First-principles data

Task: estimate the PET-OMat-S (machine-learned potential) result for hexagonal ordered Ta0.5Nb0.5P (P-6m2, no. 187).
Answer: V/N 16.1 Å³ per atom

Task: estimate the PET-MAD-S 1.6 (machine-learned potential) result for cubic TaRu3 (Pm-3m, no. 221) (remark: without LO-TO splitting).
Answer: highest Γ-point phonon frequency 215 1/cm

Q: What does PET-OMat-S+D3(BJ) (machine-learned potential) give for rhombohedral Hf2ZrS6 (R-3, no. 148)?
A: The V/N is 21.6 Å³ per atom.

Q: What does DFT (PBEsol) give for monoclinic Mn2Fe2Co (Cm, no. 8)?
A: The shortest center-to-vertex distance in the Fe coordination polyhedron is 2.412 Å and the longest center-to-vertex distance in the Fe coordination polyhedron is 2.455 Å.

Q: What does HSE06@PBE give for HfZrO4 (Pmn21)?
A: The calculated energy gap is 5.73 eV.

Task: estimate the MACE-MPA-0 (machine-learned potential) result for orthorhombic MnFe2Pt3Ni6 (Pmm2, no. 25) (remark: without LO-TO splitting).
Answer: highest Γ-point phonon frequency 256 1/cm

As measured, SrTiO3 (cubic perovskite, Pm-3m) at ambient pressure has a band gap of 3.2 eV.
Q: What does DFT (PBE) give for orthorhombic STO (SrTiO3) (Amm2, no. 38) (at 3 GPa)?
A: The calculated energy gap is 1.93 eV.

Q: What does PET-OMat-S (machine-learned potential) give for monoclinic SnGeSiS6 (Cc, no. 9) ((001) plane strained biaxially by -2%)?
A: The E_strain is 2.471 meV atom⁻¹ and the avg. in-plane stress (+ = tension) is -0.748 GPa.

Task: estimate the DFT (PBEsol) result for hexagonal Ti3Si3N8 (P-6, no. 174).
Answer: orientationally averaged effective hole mass (harmonic average) 1.732 m₀

Q: What does SevenNet-0 (machine-learned potential) give for tetragonal Sr2SnPbO6 (P4/mmm, no. 123)?
A: The E_f is -1.92 eV per atom.

As measured, Li (Im-3m) has a C44 of 8.8 GPa (A2, single crystal, 298 K, adiabatic) and a Poisson's ratio of 0.36 (bcc, polycrystal, derived from measured elastic moduli).
Task: estimate the DFT (PBE) result for Li (Im-3m).
Answer: stiffness matrix element C44 11.07 GPa and Poisson's ratio ν_H in the Hill approximation 0.360

Task: estimate the PET-OMAD-S (machine-learned potential) result for YGa3Al2N6 (P3m1).
Answer: V/N 12.0 Å³ per atom

Q: What does DFT (PBEsol) give for tetragonal In2MnSnTe4 (I-42m, no. 121) ((001) plane strained biaxially by -0.8%)?
A: The strain component in the direction normal to (001) is 0.746 %.

Task: estimate the DFT (PBEsol) result for hexagonal Ga2AlN3 (P63mc, no. 186).
Answer: orientationally averaged effective hole mass (harmonic average) 0.570 m₀

In experiments on KCl (Fm-3m), the formation enthalpy is -436.75 kJ/mol, or -2.2633 eV/atom (298.15 K).
Q: What does PBEsol+D3 give for B2 KCl (Pm-3m)?
A: The E_f is -2.08 eV per atom.

Q: What does r2SCAN meta-GGA give for trigonal magnesium bismuthide?
A: The minimum optical phonon frequency ω_min at the Γ point (imaginary modes negative) is 57.02 1/cm.

Task: estimate the DFT (PBEsol) result for cubic Li3Cu (Pm-3m, no. 221).
Answer: V/N 14.8 Å³ per atom

Q: What does DFT (PBEsol) give for K2Si2O5 (I41/a) (+1% biaxial strain in the (110) plane)?
A: The calculated energy gap is 4.46 eV.

Q: What does PBE+rVV10L give for MoTeSe (R3m) (+3% biaxial strain in the (0001) plane, other dimensions held)?
A: The calculated direct band gap is 1.128 eV.

Task: estimate the PBEsol+D3(BJ)+SOC result for rock-salt indium(III) arsenide.
Answer: DOS near E_F (about ±0.2 eV) 0.556 states/eV per atom and mean magnitude of the group velocity on the Fermi surface 8.342 10⁵ m/s

Task: estimate the DFT (PBE) result for SrPd2As2 (I4/mmm).
Answer: DOS near E_F (about ±0.2 eV) 0.404 states/eV per atom, ħω_p (directional average) 4.824 eV, ħω_p,ab 4.213 eV, Drude ħω_p (c-axis component) 5.857 eV, bulk resistivity × MFP, directional mean 14.36 10⁻¹⁶ Ω m² and basal-plane ρλ 18.27 10⁻¹⁶ Ω m²

Task: estimate the GFN1-xTB (tight binding) result for tetragonal tungsten triselenide (WSe3) (P4/ncc, no. 130) ((001) plane strained biaxially by -1%) (remark: doubtful: it relaxed to a cell whose proportions differ from the given one's by over 8%).
Answer: orientationally averaged effective hole mass (harmonic average) 1.110 m₀, E_strain 1.750 meV atom⁻¹ and avg. in-plane stress (+ = tension) -1.062 GPa

Task: estimate the DFT-LDA result for glaserite-type K1.5Na0.5SeO4 (P-3m1, no. 164) (+3% [1-100] uniaxial strain, lateral dimensions fixed).
Answer: calculated energy gap 3.68 eV

Measurements on SiC (R3m) find a volume of 10.33 Å³/atom (diffraction).
Q: What does PBE+D3 give for SiC (P63/mmc)?
A: The V/N is 8.4 Å³ per atom.

Q: What does MACE-MPA-0 (machine-learned potential) give for cubic Sc6InSnC2 (Fm-3m, no. 225) ([110] axis strained uniaxially by +1%)?
A: The E_strain is 1.141 meV atom⁻¹ and the σ_uniaxial (tensile > 0) is 1.951 GPa.

Task: estimate the MACE-MPA-0 (machine-learned potential) result for a two-dimensional (2D) nanosheet of Nb3SnSe2S6 (biaxial strain ε_∥ = +1.5%).
Answer: E_strain 3.315 meV atom⁻¹ and mean in-plane stress (σ_xx + σ_yy)/2 (negative in compression) 0.911 N/m

Q: What does GFN1-xTB (tight binding) give for rhombohedral ordered Sn0.2Si0.8C (R3m, no. 160)?
A: The calculated direct band gap is 2.718 eV.

Q: What does DFT (PBE) give for triclinic Sr5Sb3O12 (P-1, no. 2) ([010] axis strained uniaxially by +0.8%)?
A: The V/N is 14.9 Å³ per atom.

Q: What does r2SCAN meta-GGA give for tetragonal LiTlZn2H6 (P4/mmm, no. 123) (at 5 GPa)?
A: The DOS near E_F (about ±0.2 eV) is 0.052 states/eV per atom.

Task: estimate the DFT (PBE) result for antiperovskite Sc3AlC (Pm-3m, no. 221) (lattice parameters set to Sc3GaC values).
Answer: longitudinal wave velocity of the polycrystalline aggregate 8.377 km s⁻¹, transverse elastic wave velocity in the polycrystal 5.218 km s⁻¹ and θ_D from elastic constants 653.0 K

Q: What does DFT-LDA give for cubic LiPdGa2 (Fm-3m, no. 225)?
A: The DOS near E_F (about ±0.2 eV) is 0.213 states/eV per atom and the mean magnitude of the group velocity on the Fermi surface is 10.99 10⁵ m/s.

Experiment gives PbSnO3 (Fd-3m) a band gap of 2.8 eV (powder, UV-vis diffuse reflectance).
Task: estimate the HSE06 hybrid DFT result for cubic perovskite lead metastannate.
Answer: calculated energy gap 3.09 eV